Simulation summary

At the WC level, TiTaGe2 in Pmm2 shows a density of states N(E) averaged over approximately EF ± 0.2 eV of 0.472 states/eV per atom and an average band velocity magnitude at EF of 5.797 10⁵ m/s.

At the rev-vdW-DF2 level, PtOSe in P3m1 shows a mass per unit volume of 10.65 g/cm3, an average distance from each atom to its closest neighbor of 2.297 Å, a lattice constant a of 3.475 Å, a unit-cell edge length c of 4.327 Å and an average distance from the Se site to its 6 nearest neighbors of 2.619 Å.

According to PET-OMat-S (machine-learned potential), MnNi2Co2 in No. 166 has a heat of formation of 0.04 eV per atom.

According to MACE-MPA-0 (machine-learned potential), AgAuNi2 in No. 25 has a bulk elastic modulus of 130 GPa.

According to PET-MAD-S 1.6+D3(BJ) (machine-learned potential), HfS2 in No. 205 has an E − E_1T of 239.6 meV/atom.

At the PBE+U level, Al2Fe2ScO7 in No. 15 shows a heat of formation of -2.79 eV per atom.

At the PBE+D3(BJ) level, CrMoO6 in No. 6 shows a heat of formation of -1.77 eV per atom.

According to LDA, ordered MoS0.25Se1.75 in No. 6 ((001) biaxial strain, ε = -0.75%) has a theoretical band gap of 0.81 eV.

At the LDA level, Cu5Pt3 in No. 10 (remark: doubtful: it includes the strain energy of another functional's geometry) shows a heat of formation of -0.08 eV per atom.

At the GGA-PBE level, GeSi2N4 in No. 6 ((100) biaxial strain, ε = -1.2%) shows a volume per atom of 11.1 Å³/atom.

According to GGA-PBEsol, InLiCs2Cl6 in No. 123 ((001) biaxial strain, ε = +0.8%) has an ε⊥ (normal to the (001) plane) of -0.718 %.

According to GGA-PBEsol, Ni2CoFeB2 in No. 42 has a density of states N(E) averaged over approximately EF ± 0.2 eV of 0.931 states/eV per atom, a spin polarization near EF of -37.65 % and a largest atomic spin magnetic moment of 1.955 μ_B.

At the LDA level, ZrHfAl4C5 in No. 160 (6 GPa) shows a relative volume change of -2.758 %.

According to r²SCAN, ordered PtSn0.5Si0.5 in No. 31 (+2% biaxial (001) strain at constant perpendicular cell length) (remark: doubtful) has an energy difference ΔE with respect to the unstrained lattice of 14.10 meV/atom.

According to PBE+U, Zn2Cr3MnO8 in C2/m has a largest atomic spin magnetic moment of 3.880 μ_B.

At the CHGNet 0.3.0 (machine-learned potential) level, ZrAl in Pm-3m shows a volume per atom of 19.5 Å³/atom.

According to GGA-PBEsol, TlNaO in No. 186 has an effective mass of electrons of 0.26 m0.

According to GGA-PBEsol, ferroelectric TaLiO3 in No. 161 (uniaxially strained by +1.6% along [0001]) has an energy difference ΔE with respect to the unstrained lattice of 1.862 meV/atom and a uniaxial stress (tension positive) of 3.567 GPa.

At the r²SCAN level, NiPdFeMn in No. 25 shows a net magnetic moment μ of 1.97 μB per atom.

According to GGA-PBEsol, InTaS2 in No. 187 (uniaxially strained by +1.5% along [1-100]) has a mean strain normal to the load axis of -0.234 %.

According to LDA, SnO in No. 36 (remark: doubtful: it relaxed to a cell whose proportions differ from the given one's by over 8%) has a hole effective mass (harmonic mean over directions) of 0.748 m0.

At the GGA-PBEsol level, Sb2GaP2As in Imm2 shows a theoretical band gap of 0.00 eV.

According to PET-OMat-S (machine-learned potential), IrPbPAs in No. 156 ((0001) biaxial strain, ε = -2%) has a volume per atom of 24.4 Å³/atom.

At the GGA-PBE level, VAu2CS in No. 187 (lattice fixed to that of Tl2VCS) shows a density of states N(E) averaged over approximately EF ± 0.2 eV of 0.951 states/eV per atom.

According to GGA-PBE, MnCsI3 in No. 194 has a volume per atom of 42.4 Å³/atom. When it is measured, the volume is 40.42 Å³/atom (diffraction).

According to LAK, SnCO4 in No. 9 ((001) biaxial strain, ε = +2%) has a theoretical band gap of 2.93 eV.

According to GGA-PBE, cubic perovskite RbZnF3 in Pm-3m (+1.5% biaxial strain in the (111) plane) has a volume per atom of 15.0 Å³/atom. In experiments on unstrained RbZnF3 (P63/mmc), the volume is 14.50 Å³/atom (diffraction).

According to PET-OMat-S (machine-learned potential), delafossite NiAgO2 in No. 166 (uniaxially strained by -2.4% along [11-20]) has a volume per atom of 11.9 Å³/atom. In experiments on unstrained NiAgO2 (R-3m), the volume is 11.45 Å³/atom (diffraction).

According to GFN1-xTB (tight binding), α-Si3N4 (uniaxially strained by +0.8% along [11-20]) has an effective mass of electrons of 0.84 m0. When Si3N4 (amorphous) is measured, the electron mass is 0.5 m_e (film, approximate value).

At the TPSS level, Hf2CN in No. 12 (remark: doubtful: it includes the strain energy of another functional's geometry) shows a heat of formation of -1.55 eV per atom.

According to MACE-MPA-0 (machine-learned potential), FeNi in No. 59 has a volume per atom of 11.5 Å³/atom. Experimentally, FeNi (P4/mmm) has a volume of 11.49 Å³/atom (diffraction).

At the GGA-PBEsol level, PbFeRu2 in No. 225 shows an average band velocity magnitude at EF of 3.767 10⁵ m/s, an arithmetic mean of the Voigt and Reuss shear moduli of 75.20 GPa, a Young's modulus E in the Hill approximation of 201.4 GPa, an elastic stiffness c11 of 282.3 GPa, an elastic stiffness c12 of 171.5 GPa and an elastic stiffness c44 of 92.26 GPa.